Simulation summary

- zinc-blende gallium nitride (F-43m, cubic), at 4.5 GPa: GW (G0W0 from PBE) calculated smallest direct gap 2.815 eV [measured: GaN (zincblende, F-43m) at ambient pressure: band gap = 3.23 eV (direct, modulated photoreflectance)]
- Al2PAs (P-4m2): PBE lattice constant a 3.972 Å, lattice constant c 5.616 Å, density 2.996 g/cm³, mean distance to the nearest neighbour 2.418 Å, shortest distance from As to its first shell of neighbours 2.462 Å, longest distance from As to its first shell of neighbours 2.462 Å
- NiNbSi4 (R-3m, rhombohedral): PBEsol energy of formation -0.3 eV per atom
- rubidium hexafluoromanganate(IV) (Rb2MnF6) (Fm-3m, cubic), (111) in-plane biaxial strain of +0.8%: PET-OMat-S+D3(BJ) (machine-learned potential) energy relative to the unstrained cell 0.191 meV/atom, mean in-plane stress, positive in tension 0.222 GPa
- NbTaLu2O8 (C2, monoclinic): MACE-MPA-0 (machine-learned potential) lowest optical phonon at the zone centre (negative if imaginary) 99.87 cm⁻¹
- α-tin (Fd-3m, cubic): PBEsol bulk modulus 43 GPa [measured: bulk modulus = 42.6 GPa (α (diamond cubic))]
- body-centered cubic iridium: PBE volume 15 Å³ per atom [measured: Ir (Fm-3m): volume = 14.15 Å³/atom (diffraction)]
- Ti2ZrPb3O9 (Pm, monoclinic), (010) in-plane biaxial strain of +1.6%: PBE calculated band gap 2.2 eV